DFT results

crystal; space group; case; theory; remark; result; expt.
C15 NpOs2; -; -; HSE06 hybrid DFT; -; net magnetic moment μ 0.0 μB/atom; saturation moment per atom 0.1467 μB (bulk magnetization)
B5SbAs4; R3m; -; r2SCAN-L; -; volume per atom 15 Å³ per atom; -
LuAlB2O6; R-3, #148; ε_biax = +2.4% in the (0001) plane, all other strains zero; DFT (PBEsol); -; "median of the optical transition energies 10.76 eV; E_strained − E_unstrained 15.94 meV per atom; mean in-plane stress (negative in compression) 11.22 GPa"; -
PtNb2Se6; C2/m, #12; +0.8% equibiaxial strain in (010); r2SCAN+D3(BJ); -; volume per atom 22 Å³ per atom; -
MnNiZn2; I4/mmm, #139; under an applied pressure of 3 GPa; r2SCAN meta-GGA; -; "isotropic aggregate VP 5.062 km s⁻¹; shear sound speed (polycrystalline) 2.550 km s⁻¹; Debye temperature derived from elastic moduli 367.4 K"; -
TaNb2WTe8; Imm2; -; rVV10; -; formation enthalpy -0.2 eV atom⁻¹; -
ordered YAs0.5Sb0.5; P4/mmm, #123; -; r2SCAN+rVV10; -; density of states within about 0.2 eV of the Fermi energy 0.083 states/eV per atom; -
BaBi2HfO6; R3, #146; shear strain of +1.5% between the [0001] and [1-100] directions; HSE06 hybrid DFT; -; "average nearest-neighbor distance 2.176 Å; shortest bond length from Bi to its first coordination sphere 2.184 Å; distance from bismuth to the furthest atom in its first coordination sphere 2.696 Å"; -
V3In; Cmcm, #63; -; PET-OMAD-S (machine-learned potential); "doubtful: it relaxed to a cell whose proportions differ from the given one's by over 8%; without LO-TO splitting"; ω_max(Γ) 293 cm^-1; -
Mg3SnSe2Te2; R3m, #160; -2.4% equibiaxial strain in (11-20); AM05; doubtful: the gap is so narrow that the bands may be crossed or inverted; calculated bandgap energy 0.1 eV; -
rubidium monoxide (Rb2O); R-3m, #166; -; HISS+SOC; doubtful: it relaxed to a cell whose proportions differ from the given one's by over 8%; calculated bandgap energy 2.0 eV; -
Ni2AgAl3; P3m1, #156; -; r2SCAN meta-GGA; -; formation enthalpy -0.2 eV atom⁻¹; -
Mg3Hg2SeTe4; R3m, #160; -1% equibiaxial strain in (0001); r2SCAN meta-GGA; -; volume per atom 33 Å³ per atom; -
ordered InAs0.875Sb0.125; P-4m2, #115; +3.6% equibiaxial strain in (001); r2SCAN meta-GGA; -; volume per atom 30 Å³ per atom; -
CsKInBi; R3m; at 2 GPa; AK13; -; electron effective mass m* 0.53 m_0; -
spinel CuCr2Te4; -; ferromagnetic alignment; HSE12s; -; net magnetic moment μ 0.8 μB/atom; CuCr2Te4 (Fd-3m): saturation moment per atom 0.71 μB (approximate value)
Fe3Ge; Fm-3m, #225; ferromagnetic; r2SCAN meta-GGA; doubtful; volume per atom 12 Å³ per atom; Fe3Ge (P63/mmc): volume 12.21 Å³/atom (diffraction)
L12 Fe3Ga; -; +0.75% uniaxial deformation along [111]; WC; -; "density of states within about 0.2 eV of the Fermi energy 0.485 states/eV per atom; mean carrier speed at the Fermi energy 2.785 10⁵ m/s; degree of spin polarisation around EF -26.25 %; largest local magnetic moment (spin contribution) 2.344 Bohr magnetons"; unstrained Fe3Ga (Fm-3m): ordered moment 1.5 μB (for Fe, 298 K, site A)
NiAgCu3; Cm; -; DFT (PBEsol); -; density of states within about 0.2 eV of the Fermi energy 0.451 states/eV per atom; -
Pb4Zn4Se7Te; P3m1; -; AM05; doubtful: it includes the strain energy of another functional's geometry; formation enthalpy -0.4 eV atom⁻¹; -
C15 ZrW2; -; -; SCAN; -; volume per atom 18 Å³ per atom; volume 18.51 Å³/atom (diffraction)
MgFe2TaO6; R3; -; DFT (PBEsol); not the ground state; formation enthalpy -2.0 eV atom⁻¹; -
Cu2InGaO4; P-6m2, #187; -; DFT (PBEsol); -; formation enthalpy -1.2 eV atom⁻¹; -
Sn3CuAu2; R-3c, #167; -; HSE06 hybrid DFT; -; bulk elastic modulus 82 GPa; -